DFT results

| formula | space group | system | method | atomic volume [Å³ per atom] | experiment |
|---|---|---|---|---|---|
| LiLuC | Pnma | - | r²SCAN+D4 | 14.4 | - |
| rhombohedral Li9Y intermetallic | #166 | spin-restricted | r2SCAN | 23.2 | - |
| tetragonal lithium molybdenum oxide (Li2MoO4) | #121 | - | r2SCAN | 13.3 | Li2MoO4 (R-3): volume 13.49 Å³/atom (150 K, diffraction) |
| tetragonal Ba2Bi intermetallic | #139 | - | PBEsol | 43.0 | - |